Compound	Space group	Case	Functional	Remark	Result	experiment
SnHfSi2O8	Cmm2	-	HSE06 hybrid DFT	-	calculated band gap 4.54 eV	-
bixbyite In2O3	-	(001)-plane biaxial strain: +2.4%, cell clamped out of plane	DFT (PBEsol)	-	lowest optical phonon frequency at Γ (imaginary shown as negative) 96.05 cm-1	-
LiTaSe3	R3c, #161	-	r2SCAN+D3(BJ)-ATM	-	volume per atom 21.7 Å³ per atom	-
Y2InO	R-3m, #166	-	DFT-LDA	-	mean density of states in a window of roughly ±0.2 eV centred on E_F 0.370 states/eV per atom; ⟨v_F⟩ 4.831 10⁵ m/s	-
BaZrN2	P4/nmm, #129	pressurized to 8 GPa	HSE06 hybrid DFT	-	calculated minimum direct band gap 1.972 eV	BaZrN2 (P4/nmm) at ambient pressure: smallest direct gap 1.99 eV (298 K, diffuse reflectance)
Cd2Hg2ZnSe5	R3m, #160	-1.2% equibiaxial strain in (10-10)	r2SCAN0	-	volume per atom 27.1 Å³ per atom	-
SrSnSSe	Pmm2	-	DFT-LDA	-	lowest optical phonon frequency at Γ (imaginary shown as negative) 41.76 cm-1	-
Ra2ZrSnO6	Fm-3m	-	DFT (PBEsol)	without LO-TO splitting	ω_max(Γ) 730 cm-1	-
RuCuAl2	Cmme, #67	-	DFT-LDA	-	mean density of states in a window of roughly ±0.2 eV centred on E_F 0.464 states/eV per atom	-
Nb2TiMo4	R3m, #160	-	HSE06 hybrid DFT	-	calculated band gap 0.00 eV	-
GeS2	P42/nmc, #137	-	r2SCAN+D3(BJ)	-	structural energy difference relative to the I-42d form 27.73 meV per atom	-
CaZn3	Pm-3m, #221	-	PBEsol+D3(BJ)	-	mean density of states in a window of roughly ±0.2 eV centred on E_F 0.517 states/eV per atom; ⟨v_F⟩ 7.711 10⁵ m/s	-